First-principles data

When the (010) face of ordered Sn0.5Ge0.5O2 [Cmmm] (13.1 Å thick film) is calculated with PBE+D3 (remark: doubtful: it includes the strain energy of another functional's geometry), the surface energy γ is 1.18 J/m^2.
We ran PW91 on the (11-20) face of ZrTiC [R3m] (8.0 Å thick film) and found that its calculated energy band gap is 0.00 eV.
When the (101) face of KFe2As2 [I4/mmm] (7.2 Å thick film) is calculated with GGA-PBE, the DOS near EF (about ±0.2 eV) is 0.736 states/eV per atom, the DOS spin polarization near EF is -47.32 % and the largest single-site spin moment (m_max) is 2.276 Bohr magnetons.
When a neutral indium-site vacancy (site 2 of 2) in In2GaSb3 [P3m1] (24-atom supercell, referenced to the pure elements) is calculated with PET-OMat-S (machine-learned potential), the ΔEf is 2.11 eV.
We ran PBE+D4 on the (111) surface of Au [Fm-3m] (7.1 Å film) and found that its DOS near EF (about ±0.2 eV) is 0.323 states/eV per atom.
When a neutral nitrogen-site vacancy in MoN [P63/mmc] (supercell of 32 atoms, under nitrogen-rich conditions) is calculated with DFT-LDA (remark: doubtful: it includes the strain energy of another functional's geometry), the ΔEf is 2.24 eV.
When a 2D sheet of Pb2Sn2SeS5 is calculated with GGA-PBE (remark: doubtful: it includes the strain energy of another functional's geometry), the mixing energy relative to isostructural PbSnSe3 and PbSnS3 sheets is 4.427 meV/atom.
When hexagonal LaCl3 is calculated with HSE06@PBE, the calculated energy band gap is 6.72 eV. In experiments on it, the band gap is 7.0 eV.
When the (001) face of beta-GaAlO3 (16.8 Å thick film) is calculated with GGA-PBE, the avg. NN distance rNN is 1.846 Å, the extent of the slab's atomic coordinates along the surface normal is 15.54 Å and the shortest interatomic distance d_min is 1.777 Å.
When a neutral copper interstitial defect in WSeTe [P63mc] (24-atom supercell, referenced to the pure elements) is calculated with GGA-PBE (remark: doubtful: it includes the strain energy of another functional's geometry), the ΔEf is 1.89 eV.
When the (11-20) face of TaCu [R-3m] (8.3 Å thick film) is calculated with GGA-PBEsol, the avg. NN distance rNN is 2.586 Å, the extent of the slab's atomic coordinates along the surface normal is 6.692 Å and the shortest interatomic distance d_min is 2.550 Å.
We ran GGA-PBEsol on a sheet of Bi4Sb2S9 and found that its avg. NN distance rNN is 2.711 Å, its thickness between the outermost atoms is 6.621 Å, its a is 3.945 Å, its unit-cell edge length b is 20.55 Å and its average distance from S to its 3 nearest neighbors is 2.768 Å.
When YNi2B2C [I4/mmm] is calculated with PET-OMat-S (machine-learned potential), the atomic volume is 10.9 Å³/atom.
When the (001) face of PbCl2-type BaBr2 (4.9 Å thick film) is calculated with PET-OMat-S (machine-learned potential) (remark: doubtful), the surface energy γ is 0.07 J/m^2.
We ran AM05 on ordered Ta0.5Nb0.5Al3 [C2/m] and found that its DOS near EF (about ±0.4 eV) is 0.165 states/eV per atom.
When Nb2AsP [Imm2] is calculated with GGA-PBEsol (remark: without LO-TO splitting), the highest phonon wavenumber at q = 0 (without LO–TO splitting) is 379 1/cm.
We ran PBEsol+D3(BJ) on the (11-20) face of beta-KBiS2 (6.2 Å thick film) and found that its E_vac − E_CBM is 3.39 eV.
We ran GGA-PBEsol on a fluorine-on-carbon substitution in delta-WC (1-in-18 replacement) and found that its DOS near EF (about ±0.4 eV) is 0.193 states/eV per atom.
We ran GGA-PBE on a vanadium-on-titanium substitution (site 1 of 2) in ordered Hf0.25Ti0.75O2 [C222] (1-in-9 replacement) (remark: doubtful: it includes the strain energy of another functional's geometry) and found that its substitution energy E_sub is 2.49 eV.
When the (100) surface of MgZn2O3 [Cmc21] (9.7 Å film) is calculated with GGA-PBEsol, the surface energy γ is 1.09 J/m^2.
When a 2D sheet of BiSbSe2Te [R3m] (2-layer) is calculated with GGA-PBE, the ionisation energy is 5.29 eV.
We ran HSE06@PBE on a 2D sheet of orpiment (As2S3) (2-layer) and found that its calculated lowest direct band-gap energy E_dir is 3.110 eV. Measurements on bulk As2S3 (phase not stated) find a smallest direct gap of 2.9 eV (single crystal, optical absorption and reflectivity).
We ran GGA-PBEsol on neutral tungsten on the hafnium site (site 2 of 2) in Hf2ZrW3N6 [P-6] (cell size N_atoms = 36) and found that its DOS near EF (about ±0.4 eV) is 0.212 states/eV per atom.
We ran GGA-PBE on the (110) face of Fe2Co2PtNi [P4/mmm] (6.1 Å thick film) and found that its total magnetic moment per atom is 1.80 Bohr magnetons per atom.
We ran GGA-PBEsol on neutral indium on the antimony site (site 3 of 4) in In5AlSb6 [Pmm2] (24-atom supercell, referenced to the pure elements) and found that its ΔEf is 1.29 eV.
We ran GGA-PBEsol on the (100) face of ordered Hf0.5Zr0.5N [Pmmn] (6.3 Å thick film) and found that its avg. NN distance rNN is 2.127 Å, its extent of the slab's atomic coordinates along the surface normal is 4.648 Å and its shortest interatomic distance d_min is 2.057 Å.
We ran GGA-PBEsol on ordered Hf0.75Zr0.25O2 [I-42m] (remark: doubtful) and found that its hole conductivity effective mass (directional harmonic mean) is 1.272 m_e.
We ran SevenNet-0+D3(BJ) (machine-learned potential) on YScTaNbO8 [P2] and found that its K0 is 122 GPa.
When AlB2N3 [P3m1] is calculated with PBE+D3(BJ), the calculated energy band gap is 2.97 eV.
When Cd3ZnS2Se2 [Cm] is calculated with CHGNet 0.3.0 (machine-learned potential), the atomic volume is 26.3 Å³/atom.
When the (010) face of ordered Hf0.5Zr0.5O2 [P21/m] (3.6 Å thick film) is calculated with HSE06@PBE, the calculated lowest direct band-gap energy E_dir is 5.474 eV.
When a neutral molybdenum-site vacancy in TaMoSe4 [P-6m2] (cell size N_atoms = 24) is calculated with PBE+D3(BJ), the DOS near EF (about ±0.4 eV) is 0.705 states/eV per atom.